Simulation summary

Within LAK, rhombohedral InAlO3 [R3c, rhombohedral] is found to have a hole conductivity effective mass (directional harmonic mean) of 2.931 m₀.

Within PBE, the (010) surface of InGaAlP3 [Cm] (4.0 Å film) is found to have an E_vac − E_VBM of 5.7 eV.

Within LDA, hexagonal AlCu (11-20) [P-6m2, hexagonal] (t_film = 5.5 Å) (remark: doubtful: it includes the strain energy of another functional's geometry) is found to have a surface energy γ of 1.3 J/m^2.

Within MACE-MPA-0 (machine-learned potential), a neutral La-on-Ba antisite in Ba2LaNbO6 [C2/m] (30-atom cell, from the pure elements) is found to have a ΔEf of -1.0 eV.

Within PBE, a two-dimensional crystal of monoclinic NbWS4 [Cm, monoclinic] (2 layers thick) is found to have a N(E) within ~0.2 eV of EF of 0.458 states/eV per atom.

Within r²SCAN, orthorhombic Cs2NF [Imm2, orthorhombic] (remark: doubtful: it includes the strain energy of another functional's geometry) is found to have a ΔHf of -0.4 eV atom⁻¹.

rock-salt hafnium nitride (110) (t_film = 4.8 Å) was studied in PBEsol (remark: doubtful), where its N(E) within ~0.2 eV of EF equals 0.647 states/eV per atom.

rock-salt lanthanum antimonide (001) [Fm-3m, cubic] (t_film = 12.9 Å) was studied in MACE-MPA-0 (machine-learned potential), where its surface energy γ equals 0.5 J/m^2.

Neutral interstitial nitrogen in rhombohedral Zr2CSe [R-3m, rhombohedral] (supercell size: 28 atoms, reference: pure elements) was studied in PBE (remark: doubtful: it includes the strain energy of another functional's geometry), where its ΔEf equals 1.1 eV.

Experimentally, bulk Ga2O3 (β, C2/m) has a smallest direct gap of 4.9 eV (ARPES). monoclinic gallium oxide (100) (t_film = 11.9 Å) was studied in HSE06@PBE, where its calculated smallest direct gap equals 3.943 eV.

Within PET-OMat-S (machine-learned potential), substitutional selenium on the bromine site in a sheet of MoAsBr (1-in-12 replacement) is found to have an energy of substitution of -0.6 eV.

monoclinic InAlGaN3 [Cc, monoclinic] was studied in PBEsol, where its compression modulus equals 174 GPa.

Within MACE-MPA-0 (machine-learned potential), trigonal NbTa2O6 (10-10) [P-3m1, trigonal] (t_film = 9.4 Å) is found to have a surface energy γ of 0.6 J/m^2.

A neutral thallium vacancy defect in tetragonal Cu2TlTe2 [I4/mmm, tetragonal] (supercell size: 25 atoms, reference: pure elements) was studied in SevenNet-0 (machine-learned potential), where its ΔEf equals 0.5 eV.

rhombohedral CdHgSeTe (11-20) [R3m, rhombohedral] (t_film = 4.5 Å) was studied in HSE06+D3(BJ), where its electron affinity χ equals 3.6 eV.

HfTiV2O8 [P2] was studied in PBEsol, where its N(E) within ~0.4 eV of EF equals 0.378 states/eV per atom, its spin polarisation near the Fermi level equals 95.64 % and its largest local spin magnetic moment μ_spin equals 1.022 μB.

Within PBE, cubic CrMo3 [Fm-3m, cubic] is found to have a νH of 0.301, a polycrystalline longitudinal elastic wave velocity vl of 6.572 km s⁻¹, a polycrystalline transverse sound velocity of 3.507 km s⁻¹ and a Debye temperature from elastic constants of 474.9 K.

Experiment gives TaS2 (P63/mmc) a work function of 5.6 eV. Within rVV10, a two-dimensional crystal of 2H-tantalum disulfide (3 layers thick) is found to have a work function φ of 6.1 eV.

In the lab, Ta2O5 (phase not stated) shows an electron affinity of 3.2 eV. Within r²SCAN, the (010) face of orthorhombic tantalum pentoxide (Ta2O5) [Pmmn, orthorhombic] (t_film = 6.5 Å) is found to have an electron affinity χ of 3.5 eV.

ε-FeSi-type nickel monosilicide was studied in PBEsol, where its N(E) within ~0.4 eV of EF equals 0.358 states/eV per atom.

Within PBEsol, monoclinic Pt3Au (001) [C2/c, monoclinic] (t_film = 4.6 Å) is found to have a N(E) within ~0.2 eV of EF of 1.440 states/eV per atom.

Within r²SCAN, monoclinic Hf2TaNbC4 [C2/m, monoclinic] is found to have a lattice parameter a of 21.13 Å, a lattice parameter b of 3.213 Å, a length of lattice vector c of 5.568 Å and an angle β between the conventional lattice vectors a and c of 95.03 deg.

Within PBEsol, rhombohedral ZnNi3TiSiO8 [R3m, rhombohedral] is found to have a ΔHf of -1.7 eV atom⁻¹.

TiSn3Se8 [P-3m1] was studied in PBE+D3(BJ), where its lattice parameter a equals 3.761 Å and its length of lattice vector c equals 23.75 Å.

The (110) surface of BeZnO2 [I-42d] (4.5 Å film) was studied in PBEsol, where its electron affinity χ equals 3.5 eV.

A neutral B interstitial in orthorhombic PtSi [Pnma] (32-atom cell, Si-rich) was studied in PBEsol, where its ΔEf equals 4.0 eV.

rhombohedral ScInO3 [R32, rhombohedral] was studied in HSE06, where its calculated band gap equals 4.5 eV.

Within r²SCAN+D3(BJ), a neutral selenium vacancy defect (site 4 of 7) in monoclinic W2Mo2SSe7 [Pm, monoclinic] (supercell size: 24 atoms, reference: pure elements) is found to have a ΔEf of 3.2 eV.

In2GaAlO6 [R3] was studied in HSE06, where its calculated band gap equals 4.1 eV.

Experiment gives FeSe (P4/nmm) a work function of 5.05 eV (on the (001) face, by laser photoemission, on a cleaved crystal). Within rev-vdW-DF2, a two-dimensional crystal of tetragonal iron selenide (FeSe) [P4/nmm, tetragonal] (3 layers thick) (remark: doubtful) is found to have a work function φ of 4.6 eV.

When the (111) surface of Al (Fm-3m) is measured, the work function is 4.25 eV (single crystal, (111) face, clean surface). The (111) face of aluminum (Al) (t_film = 20.9 Å) was studied in PBEsol, where its work function φ equals 4.1 eV.

Within PET-MAD-S 1.6 (machine-learned potential), tetragonal Ti3CN2 [I4/mmm, tetragonal] is found to have a volume per atom of 10 A^3/atom.